We ran PET-MAD-S 1.6+D3(BJ) (machine-learned potential) on monoclinic In₃GaSe₄ in Pm, #6 and found that its average volume per atom is 27.9 Å^3/atom. When a sheet of BN is calculated with MS2, the average two-dimensional elastic modulus E_2D is 290.9 N/m. We ran SevenNet-0 (machine-learned potential) on CuGaCr2Se6 in R3 (remark: doubtful: it relaxed to a cell whose proportions differ from the given one's by over 8%) and found that its average volume per atom is 22.3 Å^3/atom. Measurements on ZrAl3 (I4/mmm) find a volume of 17.34 Å³/atom (diffraction). We ran rSCAN on D023 zirconium trialuminide in I4/mmm, #139 and found that its average volume per atom is 17.2 Å^3/atom. We ran SCAN on orthorhombic Ir₂NiSi₆ in Immm, #71 and found that its electronic density of states near the Fermi level (within about 0.2 eV) is 0.244 states/eV per atom. We ran PBE+D3(BJ) on trigonal Cd₂AsI in P3m1, #156 (remark: doubtful: the k-mesh, or the interpolation on it, may be too coarse) and found that its shear sound speed (polycrystalline) is 0.994 km/s and its Θ_D (elastic) is 104.4 K. When monoclinic Ru₂NiCu in Cm, #8 is calculated with LDA, the average volume per atom is 12.0 Å^3/atom. We ran LDA on monoclinic TiV₃O₈ in P2/m, #10 (+0.5% isotropic strain within the (001) plane) and found that its electronic density of states near the Fermi level (within about 0.4 eV) is 0.503 states/eV per atom, its spin polarization near the Fermi level is 79.96 % and its largest local magnetic moment (spin contribution) is 1.309 Bohr magnetons. We ran GGA-PBE on TaVO5 in C2/m and found that its D_calc is 5.614 g/cm^3, its avg. NN distance r_NN is 1.819 Å, its a is 7.615 Å, its unit-cell parameter b is 7.437 Å, its c-axis length is 6.699 Å and its cell angle beta (conventional cell) is 103.4 degrees. When In3GaAs4 in P-43m is calculated with GGA-PBE, the compression modulus is 51 GPa. When rhombohedral InAg₃O₂ in R3̄m, #166 (P = 7.5 GPa) is calculated with GGA-PBE, the average volume per atom is 17.6 Å^3/atom. In experiments on Li2TiO3 (C2/c), a = 5.049, b = 8.807, c = 9.715 Å (powder X-ray diffraction, on the paper's own axes). In experiments on unstrained Li2TiO3 (C2/c), the density is 3.42 g/cm³. When monoclinic lithium metatitanate (+1% isotropic strain within the (100) plane) is calculated with GGA-PBE, the a is 5.066 Å, the unit-cell parameter b is 8.924 Å, the c-axis length is 9.896 Å, the D_calc is 3.319 g/cm^3, the avg. NN distance r_NN is 2.008 Å and the shortest O–neighbor distance in the first coordination shell is 1.963 Å. In the lab, BPO4 (I-4) shows a = 4.342, c = 6.645 Å (tetragonal) and a density of 2.802 g/cm³ (high-cristobalite type, X-ray density). When cristobalite-type BPO4 in I-4 is calculated with r²SCAN, the a is 4.354 Å, the c-axis length is 6.661 Å, the D_calc is 2.782 g/cm^3 and the avg. NN distance r_NN is 1.474 Å. We ran PBE+U on monoclinic Pb₃FeTa₂O₉ in Cm, #8 and found that its a is 5.825 Å, its unit-cell parameter b is 17.68 Å, its c-axis length is 4.103 Å and its cell angle beta (conventional cell) is 90.60 degrees. We ran GGA-PBEsol on L10 VIr in P4/mmm (remark: without LO-TO splitting) and found that its maximum zone-center phonon frequency (no LO-TO splitting) is 251 cm⁻¹. When HfMoCO in P3m1 is calculated with PET-OMAD-S (machine-learned potential), the compression modulus is 241 GPa. When monoclinic In₂Au₂O₃S₃ in C2, #5 (-1% isotropic strain within the (100) plane) is calculated with HSE06@PBE, the calculated bandgap energy is 1.02 eV. We ran HSE03 on orthorhombic Cr₂Cl₃I₃ in Amm2, #38 and found that its largest local magnetic moment (spin contribution) is 3.153 Bohr magnetons. We ran LDA+U on ZnSnO3 in R32 (at 7.5 GPa) and found that its direction-averaged hole mass m_h (harmonic mean) is 1.703 m₀. When hexagonal Ag₆CSe in P6̄m2, #187 is calculated with PET-OMAD-S (machine-learned potential), the ΔE_f is 0.68 eV per atom. We ran rev-vdW-DF2 on trigonal MoNbSeTe₃ in P3m1, #156 and found that its ΔE_f is -0.45 eV per atom. We ran PBE+D2 on Mo2S3Se in P3m1 (-1% uniaxial strain along [0001]) and found that its direction-averaged hole mass m_h (harmonic mean) is 0.731 m₀. When vacancy-ordered double perovskite Rb2SeBr6 in Fm-3m is calculated with GGA-PBEsol, the shear modulus (VRH average) is 7.21 GPa, the isotropic Young's modulus in the Voigt–Reuss–Hill (VRH) scheme is 18.40 GPa, the single-crystal elastic constant C11 is 20.55 GPa, the single-crystal elastic constant C12 is 10.34 GPa and the single-crystal elastic constant C44 is 9.08 GPa. We ran GGA-PBEsol on Ca3La3Sn2 in Pmmm and found that its ΔE_f is -0.44 eV per atom. When rhombohedral TeSO₆ in R3̄, #148 is calculated with GGA-PBEsol (remark: without LO-TO splitting), the maximum zone-center phonon frequency (no LO-TO splitting) is 773 cm⁻¹. We ran GGA-PBE on orthorhombic Sr₂BiNbO₆ in Amm2, #38 and found that its lowest zone-center optical phonon frequency (negative if imaginary) is 57.72 cm⁻¹. When rhombohedral ScSb₃Se₄Te₂ in R3m, #160 is calculated with PBE+D3(BJ), the a is 4.045 Å, the c-axis length is 57.63 Å, the D_calc is 5.986 g/cm^3, the avg. NN distance r_NN is 2.853 Å, the shortest Sb–neighbor distance in the first coordination shell is 2.786 Å and the maximum distance from Sb to its first-shell neighbors is 3.046 Å. We ran WC on hexagonal BaVSe₃ in P6₃/mmc, #194 (FM state) (remark: doubtful: it includes the strain energy of another functional's geometry) and found that its ΔE_f is -1.34 eV per atom. When orthorhombic In₄N₃Sb in Pmm2, #25 is calculated with r²SCAN, the D_calc is 6.750 g/cm^3, the avg. NN distance r_NN is 2.267 Å, the a is 3.557 Å, the unit-cell parameter b is 7.960 Å, the c-axis length is 5.412 Å and the average of the 4 shortest interatomic distances from the Sb site is 2.840 Å. When rhombohedral Hf₄S₇Se in R3m, #160 is calculated with GGA-PBE (remark: doubtful), the mean electronic dielectric constant ε_∞ is 8.925 and the static refractive index n(0) averaged over directions is 2.988. Measurements on Mg2Sn (Fm-3m) find a highest zone-centre phonon of 221 cm⁻¹ (antifluorite, ceramic, 300 K, Raman spectroscopy). When antifluorite magnesium stannide in Fm3̄m, #225 is calculated with vdW-DF-C09 (remark: without LO-TO splitting), the maximum zone-center phonon frequency (no LO-TO splitting) is 250 cm⁻¹. We ran vdW-DF-C09 on rhombohedral MgGeN₂ (magnesium germanium nitride) in R3̄m, #166 and found that its lowest zone-center optical phonon frequency (negative if imaginary) is 220.8 cm⁻¹.